Calculated properties

Bi₂Re₃O₁₂ (Aea2, No. 41) was studied in DFT (r2SCAN), where its volume per atom equals 13.1 Å³/atom. PbMg₂O₄ (Imma, No. 74) was studied in DFT (r2SCAN), where its volume per atom equals 12.3 Å³/atom. Within DFT (r2SCAN), Sc₂NbMoC₃H (R3m, No. 160) is found to have a volume per atom of 11.4 Å³/atom. calcium hafnate (R3̄, No. 148) was studied in DFT (r2SCAN), where its volume per atom equals 13.5 Å³/atom. Within r2SCAN+rVV10, BaCd₂P₂ (P3̄m1, No. 164) is found to have a volume per atom of 25.3 Å³/atom. Ti₃Si (Pnma, No. 62) was studied in DFT (r2SCAN), where its volume per atom equals 16.5 Å³/atom. HoB₃ (Pmc2₁, No. 26) was studied in DFT (r2SCAN), where its volume per atom equals 10.8 Å³/atom. GeMoO4 (C2/m) was studied in DFT (PBEsol), where its volume per atom equals 10.1 Å³/atom. D022 trinickel aluminide was studied in DFT (r2SCAN), where its volume per atom equals 11.0 Å³/atom. Y3NiRh2Al3 (P-62m) was studied in DFT (PBEsol), where its volume per atom equals 18.2 Å³/atom. ZrTa₃Re₄ (P4/mmm, No. 123) was studied in DFT (r2SCAN), where its volume per atom equals 16.6 Å³/atom. Within DFT (r2SCAN), Ta₃P (I4̄, No. 82) is found to have a volume per atom of 16.2 Å³/atom. Experimentally, Ta3P (P42/n) has a volume of 16.15 Å³/atom (diffraction). ordered ZnTe₀.₁₂₅Se₀.₈₇₅ (F4̄3m, No. 216) was studied in DFT (r2SCAN), where its volume per atom equals 23.4 Å³/atom. ordered TiTaV₃Ga₀.₅Al₁.₅C₃ (P6̄m2, No. 187) was studied in DFT (r2SCAN), where its volume per atom equals 12.0 Å³/atom. α-NaFeO2-type SrHfN₂ (R3̄m, No. 166) was studied in DFT (r2SCAN), where its volume per atom equals 14.2 Å³/atom. Y₂Pa₃C₇ (I4/mmm, No. 139) was studied in DFT (r2SCAN), where its volume per atom equals 15.2 Å³/atom. Within DFT (r2SCAN), calcium ferrite-type CaAl2O4 (Pnma) is found to have a volume per atom of 9.4 Å³/atom. Measurements on CaAl2O4 (P21/c) find a volume of 12.73 Å³/atom (diffraction). Ti₃In (I4/mmm, No. 139) (no spin) was studied in DFT (r2SCAN), where its volume per atom equals 18.0 Å³/atom. Within DFT (r2SCAN), γ-magnesium orthogermanate is found to have a volume per atom of 10.0 Å³/atom. Experimentally, it has a volume of 10.01 Å³/atom (diffraction). Within DFT (r2SCAN), Nd2PtSi3 (P6222) is found to have a volume per atom of 21.0 Å³/atom. Within DFT (r2SCAN), Ta3NiB5 (P-62m) is found to have a volume per atom of 9.8 Å³/atom. Within DFT (r2SCAN), TiTaVC₂ (R3m, No. 160) is found to have a volume per atom of 11.5 Å³/atom. Ru2VGe (Fm-3m) was studied in DFT (r2SCAN), where its volume per atom equals 13.4 Å³/atom. Within DFT (r2SCAN), LaPt3 (Pm-3m) is found to have a volume per atom of 18.7 Å³/atom. In experiments on it, the volume is 16.91 Å³/atom (diffraction).